First-principles data

LDA (VWN) predicts that Mn1 Te1 (P63/mmc, hexagonal) (shear strain of +1.5% between the [0001] and [1-100] directions) has a total magnetic moment per atom of 0.00 Bohr magnetons per atom.

EAM (force field) gives Fe1 Ni1 (P4mm, tetragonal) ((001) biaxial strain, ε = -1.5%) an average volume per atom of 10.4 A^3/atom. Measurements on unstrained Fe1 Ni1 (P4/mmm) find a volume of 11.49 Å³/atom (diffraction).

SevenNet-0 (machine-learned potential) gives Cd1 O4 Sc2 (Fd-3m, cubic) a polycrystalline longitudinal elastic wave velocity v_l of 6.557 km/s, a shear sound speed (polycrystalline) of 3.300 km/s and a θ_D from elastic constants of 463.6 K.

GGA-PBEsol predicts that Mo1 N2 Nb1 (P-6m2, hexagonal) has an average volume per atom of 10.2 A^3/atom.

GGA-PBEsol predicts that Ce1 O1 S1 (F-43m, cubic) (remark: doubtful) has a m_e* of 3.57 mₑ.

GGA-PBE predicts that Ti1 Zn2 (P63/mmc, hexagonal) has an average volume per atom of 15.2 A^3/atom. In experiments on Ti1 Zn2 (P63/mmc), the volume is 15.19 Å³/atom (diffraction).

GGA-PBEsol gives M'-YTaO4 (P2/c) a distance from tantalum to the closest atom in its first coordination shell of 1.876 Å and a distance from Ta to its farthest first-shell neighbor of 2.194 Å.

r2SCAN+rVV10 predicts that 1T-IrTe2 has an average volume per atom of 24.5 A^3/atom. Experiment gives IrTe2 (C2) a volume of 23.77 Å³/atom (100 K, diffraction).

GGA-PBEsol predicts that Al1 N2 Sc1 (R-3m, rhombohedral) (remark: without LO-TO splitting) has a top zone-centre optical mode of 681 1/cm.

PBE+D3(BJ) predicts that laitakarite (Bi4Se3) (R-3m, rhombohedral) ((11-20) biaxial strain, ε = +1%) has a length of lattice vector c of 39.91 Å, a theoretical density of 8.437 g/cm³, an average distance from each atom to its closest neighbor of 2.961 Å, a distance from selenium to the closest atom in its first coordination shell of 2.898 Å, a distance from Se to its farthest first-shell neighbor of 3.094 Å and an out-of-plane strain normal to (11-20) of -0.754 %. Measurements on unstrained Bi4Se3 (hexagonal axes, R-3m) find a = 4.27, c = 40 Å (single crystal, X-ray diffraction).

SevenNet-l3i5 (machine-learned potential) gives Cu1 Sb1 Se1 Te1 (P3m1, trigonal) an E_f of -0.08 eV atom⁻¹.

PET-MAD-S 1.6 (machine-learned potential) predicts that Au4 Cd1 Na2 S4 (Ibam, orthorhombic) has a G_Hill of 6.78 GPa, an E_Hill of 19.05 GPa, a Poisson's ratio (Voigt–Reuss–Hill average) of 0.405, a polycrystalline longitudinal elastic wave velocity v_l of 2.427 km/s, a shear sound speed (polycrystalline) of 0.972 km/s and a θ_D from elastic constants of 115.9 K.

PET-OMat-S (machine-learned potential) gives Bi1 Cl6 Li1 (R-3, rhombohedral) (-1% uniaxial strain parallel to [0001]) an average volume per atom of 27.0 A^3/atom.

GGA-PBEsol predicts that CeMg (Pm-3m) (+0.8% uniaxial strain along [001]) (remark: doubtful) has an electronic density of states near the Fermi level (within about 0.2 eV) of 3.871 states/eV per atom.

GGA-PBE predicts that Cu2NiO4 (Imma) (-1.5% biaxial strain in the (001) plane, other dimensions held) has an average distance from each atom to its closest neighbor of 1.914 Å, a distance from oxygen to the closest atom in its first coordination shell of 1.903 Å and a distance from O to its farthest first-shell neighbor of 1.959 Å.

PET-OMat-S (machine-learned potential) predicts that Ba1 I1 P1 (Cc, monoclinic) ((010) biaxial strain, ε = +1.6%) has a strain energy of 2.329 meV/atom and an avg. in-plane stress (+ = tension) of 0.642 GPa.